Formula & Symmetry & System & lab value & Method & Remark & Highest optical phonon frequency at Γ [1/cm] \\
\hline
hexagonal Pb-Ag-Bi compound PbAgBi & P6$_3$mc & constrained to the CdAgBi lattice & - & DFT-PBEsol & without LO-TO splitting & 149 \\
trigonal strontium lanthanum platinum phosphide (SrLaPt$_2$P$_2$) & P$\bar{3}$m1 & - & - & DFT-PBEsol & without LO-TO splitting & 303 \\
aluminium chloride & R-3, No. 148 & - & - & optB88-vdW & without LO-TO splitting & 433 \\
tetragonal ordered Si$_{0.125}$Ge$_{0.875}$ & I$\bar{4}$2m & - & - & GFN1-xTB (tight binding) & without LO-TO splitting & 304 \\
VZn3 & Cmcm & - & - & SevenNet-0 (machine-learned potential) & without LO-TO splitting & 204 \\
tetragonal hafnium silicide (Hf$_3$Si$_2$) & P4/mbm & ε$_{biax}$ = -2% in the (110) plane & - & DFT-PBEsol & without LO-TO splitting & 452 \\
Ga4Te3Se & P3m1 & +2.25% shear strain between [0001] and [11-20] & - & rVV10 & without LO-TO splitting & 270 \\
ferroelectric orthorhombic HfO$_2$ & - & - & HfO2 (P21/c): highest zone-centre phonon = 773 cm⁻¹ (Raman scattering) & DFT-r2SCAN & without LO-TO splitting & 742 \\